We ran HSE06 on YFe2Ge2 (I4/mmm) (on the lattice of YPt2Ge2) and found that its calculated bandgap energy is 0.00 eV. Measurements on unstrained YFe2Ge2 (ThCr2Si2 type, I4/mmm) find a band gap of 0 eV (a metal, no gap).
When Co7Ni3 (#12) is calculated with SevenNet-l3i5 (machine-learned potential), the bulk modulus B_0 is 184 GPa.
When PdIrSi2 (#99) is calculated with LDA, the average volume per atom is 13.5 Å3/atom.
We ran M11 on Cd4SnO5 (#79) and found that its calculated bandgap energy is 6.80 eV.
We ran r²SCAN on Y2Zr2S7 (Fd-3m) and found that its average volume per atom is 23.5 Å3/atom.
We ran r²SCAN on PrAg3Sb2 (#164) and found that its N(E) within ~0.2 eV of E_F is 0.686 states/eV per atom, its spin polarisation in the vicinity of the Fermi level is 75.19 % and its largest local spin magnetic moment μ_spin is 2.127 μ_B.
We ran SevenNet-0 (machine-learned potential) on Ta6WSi (Pm-3) and found that its aggregate compressional wave velocity V_P is 4.322 km s⁻¹, its S-wave velocity of the polycrystalline material is 1.924 km s⁻¹ and its Debye temperature derived from elastic moduli is 249.5 K.
When VReFe4 (#216) (+2% biaxial strain parallel to (001)) is calculated with r²SCAN (remark: doubtful), the average volume per atom is 12.8 Å3/atom.
We ran PET-OMat-S (machine-learned potential) on H4MnNBr3 (#173) (remark: not the ground state) and found that its formation energy per atom is -0.75 eV/atom.
When Zr3Si2GeN8 (#8) (P = 10 GPa) is calculated with GGA-PBEsol, the calculated bandgap energy is 0.42 eV.
We ran HSE06 on P3Cl14Br (#87) and found that its a-axis length is 9.031 Å, its unit cell dimension c is 12.58 Å, its mass density is 2.166 g/cm^3, its mean nearest-neighbour distance is 2.111 Å, its minimum distance from P to its nearest neighbors is 1.943 Å and its d_max from P to its first coordination shell is 2.141 Å.
We ran HSE06+D3 on CF5NS2 (#2) (P = 4.5 GPa) and found that its a-axis length is 4.551 Å, its cell parameter along the b axis is 6.791 Å, its unit cell dimension c is 7.224 Å, its mass density is 2.771 g/cm^3, its mean nearest-neighbour distance is 1.488 Å and its minimum distance from F to its nearest neighbors is 1.565 Å. Measurements on CF5NS2 (P-1) find a = 4.851, b = 7.407, c = 7.946 Å (single crystal, low-temperature single-crystal X-ray diffraction, on the paper's own axes).
We ran LDA on Fe4STe3 (#99) and found that its N(E) within ~0.2 eV of E_F is 0.858 states/eV per atom, its spin polarisation in the vicinity of the Fermi level is 1.94 % and its largest local spin magnetic moment μ_spin is 1.973 μ_B.
When V2NbIr3 (#123) is calculated with r²SCAN, the formation energy per atom is -0.57 eV/atom.
When HgMg3Se3Te (#156) is calculated with TASK, the hole eff. mass (directional harmonic avg.) is 0.349 mₑ.
When Ga4B3N7 (#160) is calculated with r²SCAN, the bulk modulus B_0 is 240 GPa.
We ran mBJ on Sc2InGaO6 (#146) (-0.75% [11-20] uniaxial strain) and found that its average electron effective mass is 0.54 mₑ.
We ran PET-MAD-S 1.6 (machine-learned potential) on alpha-Ta2C (P-3m1) and found that its average volume per atom is 13.8 Å3/atom. Experiment gives it a volume of 13.77 Å³/atom (293 K, diffraction).
When SiN2 (Pa-3) (+1.2% biaxial strain in the (001) plane) is calculated with PET-OMAD-S+D3(BJ) (machine-learned potential), the average volume per atom is 7.4 Å3/atom.
We ran r²SCAN on RbKMgSnTe4 (#89) and found that its average electron effective mass is 0.38 mₑ.
We ran MACE-MPA-0 (machine-learned potential) on CoPd2NiSi4 (#6) (-1% biaxial strain parallel to (001)) and found that its average volume per atom is 13.2 Å3/atom.
When PdCu8 (#139) is calculated with MS2 (remark: doubtful: the k-mesh, or the interpolation on it, may be too coarse), the N(E) within ~0.2 eV of E_F is 0.299 states/eV per atom.
We ran rev-vdW-DF2 on Cd2SnGeS6 (#146) and found that its average volume per atom is 21.4 Å3/atom.
When C10H8Br2Cl2Sb2Pt (P-1) is calculated with r2SCAN+D3(BJ), the average volume per atom is 14.5 Å3/atom.
We ran AM05 on Ba3ZnS4 (#167) and found that its formation energy per atom is -1.85 eV/atom.
We ran LDA on RhPdIn2 (#123) (relaxed from P4/mmm polymorph 1) and found that its formation energy per atom is -0.47 eV/atom.
We ran rev-vdW-DF2 on manganese diselenide (MnSe2) (#166) and found that its formation energy per atom is -0.45 eV/atom. Experiment gives MnSe2 (Pa-3) a formation enthalpy of -180.5 kJ/mol (single crystal, 298.15 K, recalculated from 630-760 K with estimated heat capacity, emf).
When K2Li2HfS4 (#12) is calculated with AM05, the calculated minimum direct band gap is 1.469 eV.
When MgHgS2 (#15) is calculated with MACE-MPA-0+D3(BJ) (machine-learned potential), the average volume per atom is 21.2 Å3/atom.
When Sn2SeTe (Pmn21) is calculated with r2SCAN+rVV10, the mass density is 6.176 g/cm^3, the mean nearest-neighbour distance is 2.848 Å, the a-axis length is 4.269 Å, the cell parameter along the b axis is 11.83 Å, the unit cell dimension c is 4.726 Å and the average distance from the Sn site to its 3 nearest neighbors is 2.872 Å.
When Ag2HfCl6 (#148) is calculated with LDA (remark: doubtful: it includes the strain energy of another functional's geometry), the formation energy per atom is -1.35 eV/atom.
When C13H12N2O2 (#2) (+0.8% biaxial strain parallel to (001)) is calculated with rVV10, the average volume per atom is 9.2 Å3/atom. Measurements on unstrained C13H12N2O2 (P-1) find a volume of 10.06 Å³/atom (298 K, diffraction).